Calculated properties

CoRh(11-20) slab in R-3m, rhombohedral, 3.9 Å slab by GGA-PBEsol → net magnetization 1.25 μB per atom
Ti2Si3C5 in R3m, rhombohedral, neutral missing Si atom (V_Si) (site 3 of 3), 40 atoms per supercell by GGA-PBEsol (remark: doubtful: the cell, or its vacuum, may be too small for this result) → average nearest-neighbor outward relaxation at the defect site 0.261 Å, maximum host-atom displacement 1.190 Å
NiPtCoFe in P2/m, monoclinic by DFT-LDA (remark: doubtful: it includes the strain energy of another functional's geometry) → ΔEf -0.02 eV/atom
Cu2La in P6/mmm, hexagonal, neutral missing La atom (V_La), 36-atom supercell, La-rich conditions by GGA-PBEsol → E_f 3.53 eV
CuPtO2(110) slab in Pmna, orthorhombic, 6.6 Å slab by GGA-PBEsol → theoretical energy band gap 0.00 eV
ScSbSTe2 in Cm, monoclinic, 2D slab, 1 layer thick by PBE+D3(BJ) → electron band mass 0.30 m_0
V6Ni16Si7 in Fm-3m, neutral Ni-on-Si antisite (site 2 of 2), 29-atom cell by GGA-PBE → average nearest-neighbor outward relaxation at the defect site 0.017 Å, maximum host-atom displacement 0.047 Å
MgCaO4 in P2_1/c, monoclinic by MACE-MPA-0 (machine-learned potential) → isotropic shear modulus μ (Hill approximation) 41.01 GPa, aggregate Young's modulus Y (VRH) 109.6 GPa, ν (Hill average) 0.336, aggregate compressional wave velocity VP 7.347 km/s, transverse elastic wave velocity in the polycrystal 3.652 km/s, elastic-constant Debye temperature TD 539.7 K
SiSn in F-43m, neutral Si vacancy, 32-atom cell by PW91 (remark: doubtful: the moment doesn't fit the electron count, so bands are partly filled on this k-mesh) → net spin magnetization integrated over the cell 0.571 Bohr magnetons, maximum atom-resolved spin moment 0.064 Bohr magnetons
alpha-quartz GeO2 in P3221, (0001) surface, 7.7 Å film by GGA-PBE → CBM depth below vacuum 5.60 eV
four-layer hexagonal barium ruthenate, In replacing Ru (In_Ru), 1 out of 8 by GGA-PBEsol → substitutional energy -0.46 eV
hexagonal GST124 in R-3m, rhombohedral, 2D slab, 1 layer thick by DFT-LDA → ionization energy 4.28 eV
InLiCs2Cl4 in P4mm, tetragonal, S replacing Cl (S_Cl) (next to 1 Li), 1 out of 16 by GGA-PBEsol → unit-cell edge length a 4.889 Å, lattice parameter c 11.39 Å, avg. dopant–NN distance 2.411 Å, relative change in mean atomic volume -0.142 %
stishovite (SiO2) in P42/mnm by HSE06@PBE → theoretical direct gap Eg,dir 7.537 eV [observed: optical gap 8.75 eV (single crystal, 290 K, optical absorption threshold)]
ZnMg2O3 in P-6m2, hexagonal, Cu replacing Mg (Cu_Mg) (site 3 of 3), 1 out of 16 by r²SCAN → unit-cell edge length a 3.483 Å, lattice parameter c 12.66 Å, average nearest-neighbor distance at the 5-coordinate dopant site 2.059 Å, relative change in mean atomic volume 0.021 %
Y3Cs3N2 in P-62m, hexagonal by GGA-PBE → density of electronic states g(E) within roughly 0.4 eV on either side of the Fermi level 0.958 states/eV per atom
Li2Sb2SeS3 in Pm, monoclinic by PET-OMat-S (machine-learned potential) → volume per atom 22.6 Å3/atom
NiCoSi4(110) slab in I4_1/amd, tetragonal, 5.7 Å slab by GGA-PBE → density of electronic states g(E) within roughly 0.2 eV on either side of the Fermi level 0.590 states/eV per atom
GaInPAs in Cm, monoclinic by GGA-PBE → unit-cell edge length a 13.70 Å, unit cell dimension b 4.126 Å, lattice parameter c 11.73 Å
ScYN2(110) slab in P4/mmm, tetragonal, 9.4 Å slab by r²SCAN (remark: doubtful: it includes the strain energy of another functional's geometry) → surface formation energy 1.02 J/m2
indium sulfide in R-3c, rhombohedral by PBE+D3 → theoretical energy band gap 0.18 eV [observed: In2S3 (β, I41/amd): band gap 2.0 eV]
TiThB4 in Cmmm, orthorhombic, neutral missing B atom (V_B) (site 1 of 3), 24-site supercell, all Δμ = 0 relative to the elemental phases by r2SCAN+SOC (remark: doubtful: it includes the strain energy of another functional's geometry) → E_f 3.03 eV
Ti4ZrN5(100) slab in C2/m, monoclinic, 4.4 Å slab by r²SCAN (remark: doubtful: it includes the strain energy of another functional's geometry) → surface formation energy 2.88 J/m2
delafossite CuInO2 in R-3m, N substituting for O, 1 in 14 by GGA-PBE → net spin magnetization integrated over the cell 0.999 Bohr magnetons, maximum atom-resolved spin moment 0.189 Bohr magnetons